Computed values

| crystal | symmetry | case | measured | functional | remark | computed E_g [eV] |
|---|---|---|---|---|---|---|
| WMoO6 | - | sheet, +1.6% biaxial strain in its plane | - | HSE06@PBE | - | 3.32 |
| In₄NPAs₂ | I-4 | - | - | r2SCAN | - | 0.00 |
| h-BN | P63/mmc | -3% uniaxial strain along [1-100] | unstrained BN (hexagonal, P63/mmc): band gap 6.4 eV (approximate) | GW (G0W0 from LDA) | doubtful: the cell may not be fully relaxed | 5.02 |
| WMoSeTe₃ | P3m1 | ε_biax = -1.2% in the (0001) plane | - | rev-vdW-DF2 | - | 0.62 |
| Ta₄C₃N | Fmm2 | under +3.38% shear between [100] and [010] | - | PBE | - | 0.00 |
| diamond cubic Si | Fd-3m | - | band gap 1.12 eV (diamond structure) | GW (G0W0 from PBE) | - | 1.10 |
| ZnSnO₃ | R32 | ε_biax = -3.6% in the (0001) plane | unstrained ZnSnO3 (R-3): optical gap 3.7 eV (at an unstated temperature, by optical absorption) | r2SCAN | - | 1.66 |
| SrBaTi₂O₆ | Amm2 | - | Ba0.5Sr0.5TiO3 (alloy, Pm-3m): optical gap 3.2 eV (film, spin-coated at 8000 rpm on Si(100), annealed 850 C, reflectance Tauc plot) | HSE06 | - | 3.61 |
| Bi₂FeAlO₆ | Pmm2 | +2% (001) biaxial strain, out-of-plane dimension fixed | - | rev-vdW-DF2 | not the ground state | 0.58 |
| Li₂SnMoO₆ | R3 | - | - | PBE | - | 2.12 |
| OsRu₃B₈ | Amm2 | - | - | LDA | - | 0.00 |
| Pb4S2SeTe | P2/m | - | - | revTPSS | - | 0.21 |
| In2Ga2P3As | Cm | on the lattice of In2Ga2P3Sb | - | HSE06+D4 | - | 1.08 |
| InSc₅GaN₇ | Cm | - | - | PBEsol | - | 0.68 |
| pyrite-type RuS₂ | - | lattice parameters set to NiS₂ values | unstrained RuS2 (Pa-3): band gap 1.22 eV (single crystal, optical absorption) | HSE06 | - | 1.50 |
| Ga2Al3BN6 | P3m1 | - | - | PBE0@PBE | - | 4.81 |